DFT results

Formula; Symmetry; Case; lab value; Functional; Atomic volume [A^3/atom]
ErDy2Co13B2; P6/mmm; -; -; GGA-PBE; 12.7
B2 PtSc; -; -; volume = 17.48 Å³/atom (diffraction); GGA-PBE; 18.0
Ge7C; P3m1; -1.6% biaxial strain in the (0001) plane; -; GGA-PBEsol; 19.6
tetragonal MgO₂Pb; No. 129; uniaxial [001] strain of +1.6%; -; GGA-PBEsol; 18.3